DFT results

tetragonal SrCaZr2N4 (space group #99) | PET-OMAD-S (machine-learned potential) | cell volume per atom 16.2 Å³ per atom
trigonal Al3BP3Sb (space group #156) | OFR2 | cell volume per atom 20.1 Å³ per atom
tetragonal Sr4Sb2O (space group #107), +2% uniaxial deformation along [001] | r2SCAN meta-GGA | cell volume per atom 31.1 Å³ per atom
rhombohedral Hf3Ta3Sn2 (space group #155) | optB88-vdW | cell volume per atom 20.3 Å³ per atom
monoclinic TlHSe (space group #6) | r2SCAN+rVV10 | cell volume per atom 23.2 Å³ per atom
cubic RhAgCu4 (space group #216) | MS-B86bl | cell volume per atom 12.8 Å³ per atom
α′-Ag3In | PET-MAD-S 1.6 (machine-learned potential) | cell volume per atom 18.4 Å³ per atom; vs observed: volume = 17.79 Å³/atom (diffraction)
tetragonal LuScZnIn (space group #139) | r2SCAN+D3(BJ)-ATM | cell volume per atom 21.2 Å³ per atom
rhombohedral KLuIn2Br6 (space group #146) | PET-OMat-S (machine-learned potential) | cell volume per atom 39.1 Å³ per atom
cubic zirconium disulphide (ZrS2) (space group #227) | DFT-LDA | cell volume per atom 22.0 Å³ per atom
Bi4As2TeSe3 (space group Cm) | BEEF-vdW | cell volume per atom 31.2 Å³ per atom
orthorhombic CaMg2CdO4 (space group #65) | SG4 | cell volume per atom 11.6 Å³ per atom
cubic CsVP2 (space group #227) | HSE06 hybrid DFT | cell volume per atom 31.9 Å³ per atom
α-rubidium azide (space group #140) | vdW-DF-cx | cell volume per atom 18.6 Å³ per atom
monoclinic silicon(IV) oxide (SiO2) (space group #14), (001) in-plane biaxial strain of -2.4% | r2SCAN+D3(BJ)-ATM | cell volume per atom 13.2 Å³ per atom; vs observed: unstrained SiO2 (P3221): volume = 12.56 Å³/atom (diffraction)
monoclinic SnPt2S2Se4 (space group #5) | PET-OMat-S+D3(BJ) (machine-learned potential) (remark: doubtful: it relaxed to a cell whose proportions differ from the given one's by over 8%) | cell volume per atom 21.6 Å³ per atom
B2 PdAl (space group #221) | DFT-LDA | cell volume per atom 13.8 Å³ per atom
rhombohedral Na3InCl6 (space group #148) | r2SCAN meta-GGA | cell volume per atom 25.3 Å³ per atom
rhombohedral ordered Ga0.875Al0.125P (space group #160) | PET-OMAD-S (machine-learned potential) | cell volume per atom 20.2 Å³ per atom
trigonal TaMo5 (space group #164) | AM05 | cell volume per atom 15.6 Å³ per atom
trigonal ScPd2AgGa2 (space group #164) | r2SCAN meta-GGA | cell volume per atom 16.4 Å³ per atom
tetragonal AgLaRu2Ge2 (space group #99) | DFT (PBEsol) | cell volume per atom 18.8 Å³ per atom
cubic HfIr2In (space group #225) | DFT-LDA | cell volume per atom 16.4 Å³ per atom
CdPdAu6 (space group I4/mmm) | BLYP | cell volume per atom 19.4 Å³ per atom